Calculated properties

CsK₂Cr₃Te₆ [C2/m], ferromagnetic order; GGA-PBEsol; largest on-site spin moment 2.870 μB
CdHg₅SSe₅ [P3m1]; PET-MAD-S 1.6 (machine-learned potential); volume 29.0 Å3/atom
SrLiSeF [P4/nmm]; r²SCAN; formation energy -2.75 eV/atom
molybdenum disulfide [P-6m2], P = 2 GPa; DFT-LDA; electron effective mass 0.53 m_e; vs experiment: MoS2 (P63/mmc): electron mass = 0.85 m_e (approximate, electron-doped surface layer, density of order 1e13 cm-2, ARPES)
HfV3Pb2C2 [P3m1]; optB86b-vdW (remark: doubtful: it includes the strain energy of another functional's geometry); formation energy -0.32 eV/atom
CrWO₃ [R-3c]; GGA-PBEsol; magnetic moment per atom 0.78 μ_B/atom
NpRh₂Ge₂ [I4/mmm], under uniaxial strain of +4.5% in the [001] direction; GGA-PBEsol; length of lattice vector a 3.998 Å; unit-cell edge length c 10.89 Å; crystallographic density D_x 11.21 g/cc; average nearest-neighbor distance 2.578 Å; minimum first-shell coordination distance d_min of Rh 2.443 Å; largest Rh–ligand distance in the first coordination shell 2.443 Å
Zr₅Te₄ [I4/m], (001) in-plane biaxial strain of -4.5%; CHGNet 0.3.0 (machine-learned potential); volume 24.9 Å3/atom; vs experiment: unstrained Zr5Te4 (I4/m): volume = 24.74 Å³/atom (293 K, diffraction)
Y₂CoWO₆ [R-3], spin-paired calculation; r²SCAN; calculated bandgap 0.00 eV
PtAg₃ [P6₃/mmc], P63/mmc before relaxation; r2SCAN+SOC; volume 18.2 Å3/atom
NaMnSi2O6 [C2/c], spins alternating (001) planes; r²SCAN; magnetic moment per atom 0.00 μ_B/atom
Ba₂Hg₂AsSbF₂ [P4mm]; PBEsol+D3(BJ); calculated bandgap 0.00 eV
CoNiP [P4/nmm]; TM; volume 10.5 Å3/atom
RbMg4Sb3 [P4/mmm]; AM05; volume 31.1 Å3/atom
LiCa₂CuO₄ [P4/mmm]; MACE-MPA-0 (machine-learned potential); lowest zone-center optical phonon frequency (negative if imaginary) 139.7 cm-1
BaSrIn4O8 [Pm]; r²SCAN; volume 15.3 Å3/atom